DFT results

Within HSE06, InGa3P2Sb2 (Cc) (remark: doubtful: it includes the strain energy of another functional's geometry) is found to have a ΔE vs. Cmm2 order of 6.226 meV atom⁻¹.
Re2Zr2STe7 (#156) was studied in r²SCAN+rVV10, where its near-Fermi-level density of states (DOS, window half-width ≈ 0.4 eV) equals 0.537 states/eV per atom.
Within PET-MAD-S 1.6+D3(BJ) (machine-learned potential), Rn (Fm-3m) (started as R-3m) is found to have an isotropic shear modulus μ (Hill approximation) of 0.90 GPa, a Hill Young's modulus EH of 2.48 GPa, an elastic modulus C11 of 3.80 GPa, an elastic modulus C12 of 3.18 GPa, an elastic modulus C44 of 1.77 GPa and an energy relative to fcc of -0.55 meV atom⁻¹.
TiGeSe (#129) (+1% [100] uniaxial strain) was studied in PBEsol, where its mean atomic volume equals 16.7 Å³ per atom.
Within LDA, C6H12AgN2O8 (#2) (at 2 gigapascals) (remark: doubtful: the average over energy may be far from the value at the Fermi level itself, and can even change the other way) is found to have a near-Fermi-level density of states (DOS, window half-width ≈ 0.4 eV) of 0.097 states/eV per atom.
Within r2SCAN, Ni3Fe2Ge (#164) is found to have a magnetization M of 1.13 Bohr magnetons per atom.
PtTiSe3Te (#8) (at 1.5 gigapascals) was studied in rev-vdW-DF2, where its computed band-gap energy equals 0.00 eV.
Gd2CN2O2 (#164) was studied in revPBE0, where its magnetization M equals 2.00 Bohr magnetons per atom.
Within r²SCAN+rVV10, C4H12Br4FeP (#216) (ε_biax = -1% in the (001) plane) is found to have a computed band-gap energy of 1.84 eV.
Within GFN1-xTB (tight binding), V2Ti2CN3 (#65) (+3.6% [001] uniaxial strain) is found to have a mean atomic volume of 8.5 Å³ per atom.
PdFeS2 (#187) (-1% [0001] uniaxial strain) was studied in r2SCAN (remark: doubtful), where its mean atomic volume equals 15.9 Å³ per atom.
Within LDA, AlIn3N2As2 (#156) is found to have a mean atomic volume of 19.4 Å³ per atom.
Within DD-RSH-CAM, Mg4HgPbSe4Te2 (Cm) (+1.5% biaxial strain in the (010) plane) is found to have a computed band-gap energy of 1.93 eV.
Zr4S6SeTe (#156) (at the lattice parameters of Pt4S6SeTe) was studied in r²SCAN+rVV10, where its near-Fermi-level density of states (DOS, window half-width ≈ 0.4 eV) equals 0.210 states/eV per atom.
Within SCAN+rVV10, Pd2Pt3Fe2 (#12) (parallel spins) is found to have a largest atomic spin magnetic moment of 3.257 μ_B.
AlMn4W (#216) was studied in HSE03 (remark: doubtful; without LO-TO splitting), where its highest Γ-point phonon frequency equals 433 1/cm.
Within PBEsol, tungsten dioxide (#60) (at the lattice parameters of TiO2) is found to have a near-Fermi-level density of states (DOS, window half-width ≈ 0.4 eV) of 0.346 states/eV per atom.
Ir3CrLa2P4 (#115) was studied in HSE06 (remark: doubtful: it includes the strain energy of another functional's geometry), where its E_form equals -1.19 eV atom⁻¹.
In experiments on PdTa2S6 (C2/m), the band gap is 0.82 eV (nanostructure, 3 layers). Within HSE06+D3(BJ), PdTa2S6 (#12) (ε_biax = +3% in the (100) plane) is found to have a computed band-gap energy of 0.51 eV.
In2Ag3 (#164) was studied in LDA+SOC, where its near-Fermi-level density of states (DOS, window half-width ≈ 0.2 eV) equals 0.268 states/eV per atom.
Experiment gives SrCuO2 (orthorhombic zigzag-chain, Cmcm) a = 3.577, b = 16.342, c = 3.918 Å (single crystal, Cmcm setting, on the paper's own axes). Experiment gives unstrained SrCuO2 (Cmcm) a density of 5.32 g/cm³ (single crystal, X-ray density). Within r2SCAN, SrCuO2 (Cmcm) (-1.2% uniaxial strain along [001]) is found to have a lattice constant a of 3.605 Å, a b lattice parameter of 16.27 Å, a cell parameter along the c axis of 3.883 Å, a crystallographic density Dx of 5.342 g/cc, a mean nearest-neighbour (NN) spacing of 2.050 Å and a shortest Cu–neighbor distance in the first coordination shell of 1.901 Å.
Within r2SCAN, ordered Sn0.25Ge0.75Te (#47) is found to have a mean atomic volume of 28.0 Å³ per atom.
PbTi2N (#166) was studied in PBEsol, where its min. optical phonon freq. at Γ (imag. as negative) equals 80.65 1/cm.
Within revTPSS, Mg2Sc2Hf (I4/mmm) (remark: doubtful: it includes the strain energy of another functional's geometry) is found to have an E_form of -0.04 eV atom⁻¹.